Calculated properties

At the DFT-r2SCAN level, Mg2STe (space group No. 122) shows a volume of 27.6 Å³/atom. At the DFT-r2SCAN level, CsY2TlS4 (space group P-6m2) shows a volume of 27.6 Å³/atom. According to r2SCAN+D3(BJ), Hf4InGaO2 (space group No. 187) has a volume of 15.7 Å³/atom. At the DFT-r2SCAN level, Lu2Ge2O7 (space group C2/m) shows a volume of 13.7 Å³/atom. Experimentally, Lu2Ge2O7 (P41212) has a volume of 12.43 Å³/atom (diffraction). According to HSE03, Nb3Mn (space group No. 65) has a volume of 16.1 Å³/atom. According to DFT-r2SCAN, ScHfMo4 (space group F-43m) (at 10 GPa) has a volume of 17.1 Å³/atom. At the PET-OMAD-S (machine-learned potential) level, AuPt (space group P-6m2) shows a volume of 19.5 Å³/atom. According to DFT-r2SCAN, Fe2AuC (space group No. 12) has a volume of 11.5 Å³/atom. At the DFT-HSE06 level, Sc4BiTe4 (space group C2/m) shows a volume of 28.1 Å³/atom. At the optB88-vdW level, Sc3NiZn2 (space group No. 123) shows a volume of 17.5 Å³/atom. According to r2SCAN+D3(BJ), Mo4C3 (space group No. 139) has a volume of 11.2 Å³/atom. According to PET-MAD-S 1.6+D3(BJ) (machine-learned potential), FrGaS2 (space group No. 15) has a volume of 32.2 Å³/atom. At the DFT-HSE06 level, YTlSSe (space group No. 187) (-1.2% uniaxial strain along [0001]) shows a volume of 27.5 Å³/atom. At the DFT-PBEsol level, ZrNbAlC (space group No. 164) shows a volume of 15.6 Å³/atom. According to DFT-r2SCAN, Ga3AlP2Sb2 (space group No. 156) has a volume of 24.6 Å³/atom. According to rVV10, BiSCl (space group P3m1) has a volume of 28.3 Å³/atom. In the lab, BiSCl (Pnma) shows a volume of 25.79 Å³/atom (diffraction). At the GFN1-xTB (tight binding) level, Al4P3As (space group No. 115) (+1.6% uniaxial strain along [100]) shows a volume of 21.6 Å³/atom. According to DFT-PBEsol, Zr2TaB6 (space group P6/mmm) has a volume of 9.7 Å³/atom. At the PET-OMat-S (machine-learned potential) level, SrCu2O2 (space group No. 141) (-2% uniaxial strain along [001]) shows a volume of 15.0 Å³/atom. At the HSE12s level, beta-MoB2 (space group No. 166) (at 5 GPa) shows a volume of 8.8 Å³/atom. Measurements on MoB2 (P6/mmm) at ambient pressure find a volume of 8.27 Å³/atom (diffraction). At the PET-MAD-S 1.6 (machine-learned potential) level, Ir2SnPb3 (space group No. 224) shows a volume of 23.8 Å³/atom. According to MACE-MPA-0 (machine-learned potential), Pt3Sn4 (space group No. 12) has a volume of 21.4 Å³/atom. At the DFT-r2SCAN level, SrAl2SiSn (space group P3m1) shows a volume of 25.2 Å³/atom. According to DFT-PBEsol, CaHfO3 (space group No. 167) has a volume of 12.7 Å³/atom.